crystal  symmetry  system  method  remark  result  lab value
alpha-LiSiNO  -  -3.6% [010] uniaxial strain, lateral dimensions fixed  vdW-DF-C09  -  conduction-band effective mass 0.48 m_e  -
Fe2CoCu  Pmmm, #47  -  WC  -  average DOS within approximately ±0.2 eV of the Fermi level 0.955 states/eV per atom; mean Fermi speed 2.705 10⁵ m/s; spin polarisation in the vicinity of the Fermi level -26.97 %; max. atomic spin moment ms 2.383 μB  -
HfSnO4  Cmmm, #65  +2% biaxial strain parallel to (001)  GGA-PBE  -  lowest ω_opt(Γ) (< 0 if imaginary) 118.1 cm^-1; mean electronic dielectric constant ε∞ 4.566  -
LiLa2FeO6  R-3  -  r²SCAN  -  a 5.451 angstrom; lattice constant c 13.08 angstrom; ρ_calc 6.462 g cm⁻³; average distance from each atom to its closest neighbor 1.986 angstrom; smallest first-neighbour distance of oxygen 1.846 angstrom; longest O–X distance (X = first-shell neighbor) 2.020 angstrom  -
IrCoGeSi  P21  -2% uniaxial strain along [001]  GGA-PBEsol  -  ΔE vs. the undeformed cell 1.713 meV per atom; uniaxial normal stress (compression negative) -2.269 GPa  -
IrPdSi2  Pmm2, #25  -  PET-OMat-S (machine-learned potential)  doubtful: it relaxed to a cell whose proportions differ from the given one's by over 8%  bulk modulus B0 182 GPa  -
B1 HfN  -  -  PET-OMat-S (machine-learned potential)  -  longitudinal wave velocity of the polycrystalline aggregate 5.628 km s⁻¹; transverse sound velocity vt of the polycrystalline aggregate 3.134 km s⁻¹; θD from the mean sound velocity 458.3 K  Debye temperature = 291 K (NaCl type, 298 K, diffraction, X-ray Debye-Waller factors)
WMo2  Fmmm, #69  +1.5% biaxial strain parallel to (001)  LDA  -  average DOS within approximately ±0.2 eV of the Fermi level 0.570 states/eV per atom; mean Fermi speed 7.334 10⁵ m/s  -
Ta2O5  Pmm2, #25  +1% biaxial strain parallel to (001)  GGA-PBE  -  longest O–X distance (X = first-shell neighbor) 2.143 angstrom; strain perpendicular to the (001) plane -0.578 %  -
Zn2SeS  P-4m2  +2% biaxial strain in the (001) plane, other dimensions held  PBE+D3(BJ)  without LO-TO splitting  highest-frequency Γ mode without LO–TO splitting 271 cm^-1  -
IrAu  Pm-3m, #221  -  WC  doubtful  mean Fermi speed 3.604 10⁵ m/s  -
RbYOTe  Pmm2, #25  -  GGA-PBEsol  -  ΔHf -1.79 eV per atom  -
Nb2CGa MAX phase  P63/mmc  -  r²SCAN  -  average DOS within approximately ±0.2 eV of the Fermi level 0.417 states/eV per atom  -
SnSiO4  P21  +1.5% uniaxial strain along [001]  r²SCAN  doubtful  orientationally averaged effective hole mass (harmonic average) 5.115 m_e  -
ScLuO3  P3m1  +1.2% biaxial strain in the (0001) plane  GGA-PBE  -  average in-plane normal stress (+ tensile, − compressive) 3.420 GPa  -
YScTa2O8  P2, #3  -  GGA-PBEsol  -  ΔHf -3.31 eV per atom  -
Ni4GeSi3  R3, #146  -1.5% biaxial strain parallel to (11-20)  GGA-PBE  -  average DOS within approximately ±0.2 eV of the Fermi level 0.334 states/eV per atom  -
wurtzite CdSe  P63mc  -  r²SCAN  -  computed direct gap Eg,dir 1.164 eV  band gap = 1.8 eV (295 K)
HfGe2SiO8  Cmm2, #35  -  PET-MAD-S 1.6 (machine-learned potential)  without LO-TO splitting  highest-frequency Γ mode without LO–TO splitting 884 cm^-1  -
SnSi5  P3m1, #156  +0.5% biaxial strain parallel to (0001)  GGA-PBE  -  ΔE vs. the undeformed cell 0.617 meV per atom; average in-plane normal stress (+ tensile, − compressive) 0.856 GPa  -
Si2CO6  C2, #5  -1% biaxial strain parallel to (001)  PET-OMat-S (machine-learned potential)  -  cell volume per atom 10.5 Å3/atom  -
NbMoS3Se  -  free-standing 2D crystal  WC  doubtful  electron work function 5.96 eV  -
TlSe-type TlInS2  -  -  r²SCAN  -  cell volume per atom 26.1 Å3/atom  TlInS2 (P63/mmc): volume = 23.63 Å³/atom (diffraction)
SnCdO2  Cm, #8  -0.5% biaxial strain parallel to (010)  rev-vdW-DF2  -  cell volume per atom 15.5 Å3/atom  -
H2InFeSe4  Pm  -  r²SCAN  doubtful: it includes the strain energy of another functional's geometry  ΔHf -0.11 eV per atom  -
Ga6P5As  P3m1, #156  [0001], [1-100] shear strain component = +4.5%  WC  -  computed direct gap Eg,dir 0.904 eV  -
Cr3Se4  C2/m, #12  -  GGA-PBEsol  -  cell volume per atom 18.6 Å3/atom  -
Hf2TiC3  P2/m, #10  -2.4% biaxial strain parallel to (001)  GGA-PBEsol  -  cell volume per atom 11.1 Å3/atom  -
MgSn5O6  P4mm, #99  +0.75% biaxial strain parallel to (001)  r2SCAN+D3(BJ)  -  cell volume per atom 17.4 Å3/atom  -
Ga8P7Sb  Cm, #8  +1.5% uniaxial strain parallel to [010]  GGA-PBE  -  computed direct gap Eg,dir 0.304 eV  -
In2Ga3N2As3  Imm2, #44  -  GGA-PBE  -  a 3.880 angstrom; lattice constant b 3.882 angstrom; lattice constant c 26.92 angstrom; ρ_calc 5.665 g cm⁻³; average distance from each atom to its closest neighbor 2.320 angstrom; smallest first-neighbour distance of arsenic 2.436 angstrom  -
Cd3SeTe2  P3m1, #156  -0.5% uniaxial strain parallel to [1-100]  PBE0@PBE  -  computed direct gap Eg,dir 1.589 eV  -